With BEEF-vdW, we obtain for ScCa₂TaO₆ (Fm3̄m, cubic) a volume of 13.3 Å³/atom.
Calculations on Cu2Co3 (Fmmm) (at 5 GPa) with PBEsol yield a volume of 10.6 Å³/atom.
Calculations on Heusler TiRu2Ga (Fm-3m) with PBEsol yield a volume of 13.7 Å³/atom.
With MACE-MPA-0 (machine-learned potential), we obtain for MgNiGaO₄ (Imma, orthorhombic) (-0.5% biaxial strain in the (100) plane) a volume of 10.2 Å³/atom.
With r2SCAN+D3(BJ), we obtain for oxammite (C₂H₁₀N₂O₅) (+2.4% biaxial strain in the (100) plane) a volume of 8.1 Å³/atom. Measurements on unstrained C2H10N2O5 (P21212) find a volume of 8.26 Å³/atom (diffraction).
With r2SCAN, we obtain for PbSn₂HgSe₄ (Cmmm, orthorhombic) a volume of 26.8 Å³/atom.
Calculations on monoclinic InNbO₄ (+1% uniaxial strain along [010]) with PET-OMat-S (machine-learned potential) yield a volume of 12.7 Å³/atom. In the lab, unstrained InNbO4 (P2/c) shows a volume of 11.96 Å³/atom (diffraction).
Calculations on Mg₂InO₄ (I4/mmm, tetragonal) with r2SCAN yield a volume of 13.0 Å³/atom.
Calculations on GaAlB₂As₄ (P1, triclinic) with PBEsol yield a volume of 18.1 Å³/atom.
Calculations on Sr2IrCoSi2 (P-4m2) with PBEsol yield a volume of 22.8 Å³/atom.
Calculations on Ga₃Al₄P₆As (R3m, rhombohedral) (+3.6% biaxial strain in the (0001) plane) with r2SCAN yield a volume of 21.9 Å³/atom.
With PBEsol, we obtain for Mg₃TiRh₄ (P4/mmm, tetragonal) a volume of 14.4 Å³/atom.
With r2SCAN+SOC, we obtain for YSiGe (P6̄m2, hexagonal) (P-6m2 order with 100% unlike pairs) a volume of 20.4 Å³/atom.
Calculations on MnFe₂Si (P4/mmm, tetragonal) (spins parallel) with PBEsol yield a volume of 10.5 Å³/atom. In the lab, MnFe2Si (Fm-3m) shows a volume of 10.92 Å³/atom (diffraction).
With PET-OMat-S (machine-learned potential), we obtain for Cr₂NiZn (P4/mmm, tetragonal) a volume of 11.8 Å³/atom.
Calculations on Hf₂TiPd₂Ni₂Sb₄ (Pm, monoclinic) with PBEsol yield a volume of 18.6 Å³/atom.